First-principles data

formula & space group & system & expt. & theory & remark & result \\
\hline
Ac2 Bi1 K2 Li4 Sb3 & No. 8 & - & - & PBEsol & - & atomic volume 29.8 Å^3/atom \\
Al4 As4 In1 Sb1 & No. 119 & using the GaAl₄As₄Sb cell parameters & - & HSE06 & - & calculated Eg^dir 1.699 eV \\
F4 Tl2 Zn1 & No. 139 & - & - & PBEsol & - & threshold energy for strong absorption (10 per micrometer) 3.747 eV; 589 nm reflectivity 12.27 %; real refractive index (589 nm) 2.078; extinction coefficient κ (λ = 589 nm) 0.000; real refractive index (193 nm) 1.962; extinction coefficient κ (λ = 193 nm) 1.121 \\
Pb2 Se1 Te1 & No. 123 & - & - & EV93 & doubtful & mean Fermi velocity ⟨vF⟩ 3.548 10⁵ m/s \\
Fe1 Ni3 Pt4 & No. 123 & - & - & HISS & - & atomic volume 13.9 Å^3/atom \\
Ti2 W5 & No. 69 & - & - & r²SCAN & - & E_form -0.02 eV/atom \\
Ga6AlInAs7Sb & Cm & - & - & r²SCAN & - & calculated Eg^dir 0.640 eV \\
HgZnSSe & P63mc & - & - & PBEsol & - & shear modulus (VRH average) 20.65 GPa; E_Hill 55.75 GPa; c11 88.29 GPa; c12 49.38 GPa; c13 42.32 GPa \\
C5H8NO3PS & P21/c & - & - & HSE06+D3(BJ) & doubtful & hole effective mass mh* harmonically averaged over directions 5.498 m_e \\
davemaoite (CaSiO₃) & No. 221 & external pressure of 6 GPa & CaSiO3 (P-1) at ambient pressure: volume 12.56 Å³/atom (diffraction) & r²SCAN & - & atomic volume 8.9 Å^3/atom \\
As1 Au2 Sb1 Sr2 & No. 187 & - & - & MACE-MPA-0 (machine-learned potential) & without LO-TO splitting & highest phonon wavenumber at q = 0 (without LO–TO splitting) 168 cm^-1 \\
Mo2 Se8 Ti1 V1 & No. 25 & - & - & r²SCAN & doubtful: it includes the strain energy of another functional's geometry & E_form -0.81 eV/atom \\
C3 Hf5 Nb1 & No. 157 & - & - & SCAN+rVV10 & - & atomic volume 15.6 Å^3/atom \\
Co2 Ge3 Hf3 W1 & No. 38 & - & - & PBEsol & - & Debye characteristic temperature from elastic data 366.4 K \\
Mg1 O6 Zn5 & No. 21 & +1.6% biaxial strain parallel to (010), zero out-of-plane strain & - & HSE06+D3(BJ) & - & calculated band gap 2.69 eV \\
Co6 W7 & No. 166 & - & - & r²SCAN & - & length of lattice vector a 4.769 angstrom; unit-cell edge length c 25.74 angstrom; density 16.12 g cm⁻³; avg. NN distance rNN 2.473 angstrom; d_min(Co–first shell) 2.337 angstrom; maximum distance from Co to its first-shell neighbors 2.912 angstrom \\
rocksalt InAs & - & - & bulk modulus 40.6 GPa (rock-salt, high-pressure phase, extrapolated to zero pressure, EDXD) & PET-OMAD-S (machine-learned potential) & - & compression modulus 69 GPa \\
NiSi2P3 & Imm2 & +3% uniaxial strain along [001], other dimensions held & - & r²SCAN & - & electronic density of states near the Fermi level (within about 0.2 eV) 0.207 states/eV per atom; strain-induced change in total energy 8.752 meV atom⁻¹; uniaxial stress σ (positive in tension) 5.519 GPa \\
Ag1 Lu1 Pb1 & No. 186 & - & - & TPSS & - & electronic density of states near the Fermi level (within about 0.2 eV) 0.177 states/eV per atom \\
In5 La1 Mn1 & No. 123 & ε_biax = -0.5% in the (100) plane & - & PBEsol & - & electronic density of states near the Fermi level (within about 0.2 eV) 0.628 states/eV per atom; spin polarization near the Fermi level -29.88 %; largest local spin magnetic moment μ_spin 2.810 μ_B; strain-induced change in total energy 0.729 meV atom⁻¹; mean in-plane stress (negative in compression) -0.696 GPa \\
Au3PO4 & I-42m & - & - & SevenNet-0 (machine-learned potential) & - & E_form -0.63 eV/atom \\
C12H4Br4Se2S4 & P-1 & - & - & r2SCANh & - & calculated Eg^dir 0.418 eV \\
monoclinic Cu₂GeS₃ & - & - & formation enthalpy -226 kJ/mol, or -0.39 eV/atom (298 K, EMF) & PBEsol & - & E_form -0.37 eV/atom \\
Cu5Co2Ni5 & C2/m & - & - & HSE06 & - & electronic density of states near the Fermi level (within about 0.4 eV) 0.263 states/eV per atom; spin polarization near the Fermi level -15.61 %; largest local spin magnetic moment μ_spin 2.195 μ_B \\